DFT-LDA predicts that NaRhSe2 (R-3m) has a m<sub>e</sub>* of 0.24 m₀.
DFT-LDA gives HfGeTe (P4/nmm) an atomic volume of 20.2 Å3/atom. As measured, HfGeTe (P4/nmm) has a volume of 21.22 Å³/atom (diffraction).
r2SCAN meta-GGA predicts that Ta2Si (I4/mcm) (-1.5% biaxial strain in the (001) plane) has a N(E) within ~0.2 eV of E<sub>F</sub> of 0.489 states/eV per atom and an average in-plane normal stress (+ tensile, − compressive) of -5.663 GPa.
WC gives Ga<sub>2</sub>B<sub>2</sub>NAs<sub>3</sub> (Cm) a theoretical band gap of 0.00 eV.
DFT (PBEsol) predicts that ScK<sub>2</sub>RbCl<sub>6</sub> (R-3) (+1% uniaxial strain along [11-20]) has a theoretical band gap of 4.22 eV.
HSE06 hybrid DFT gives CdSiPBi (I212121) (+1.2% uniaxial strain along [010]) an atomic volume of 26.7 Å3/atom.
r2SCAN meta-GGA gives ordered Mg<sub>0.5</sub>Hg<sub>0.25</sub>Zn<sub>0.25</sub>Te<sub>0.75</sub>S<sub>0.25</sub> (Cm) a static relative permittivity of 11.2.
r2SCAN meta-GGA gives ordered ZnSe<sub>0.6</sub>Te<sub>0.4</sub> (Imm2) a lowest zone-center optical phonon frequency (negative if imaginary) of 46.77 cm-1.
PET-MAD-S 1.6 (machine-learned potential) predicts that In<sub>2</sub>AgLiSe<sub>3</sub>Te (P1) has a lowest zone-center optical phonon frequency (negative if imaginary) of 38.44 cm-1.
LDA+SOC predicts that ordered Cs<sub>0.5</sub>Na<sub>0.5</sub>MgP (P4mm) has an atomic volume of 25.4 Å3/atom.
vdW-DF2 predicts that AuCs<sub>2</sub>I (R-3m) has a K<sub>0</sub> of 10 GPa.
SevenNet-0 (machine-learned potential) gives AlPtO<sub>2</sub> (R-3m) a K<sub>0</sub> of 195 GPa.